HSE06+D3(BJ) run on Sn2S3Se (P-3m1) finished: volume = 22.5 Å³/atom
PET-MAD-S 1.6 (machine-learned potential) run on rock-salt gallium nitride (Fm-3m), uniaxial strain ε = +1% along [001] finished: volume = 9.4 Å³/atom [observed: unstrained GaN (P63mc): volume 11.52 Å³/atom (diffraction)]
HSE06 run on Sr4SnPbO8 (C2/m), same cell size and shape as Sr4TiSnO8 finished: calculated smallest direct gap = 4.108 eV
PBEsol+DMFT run on RuLiZn2 (P4/mmm) finished: calculated band gap = 0.00 eV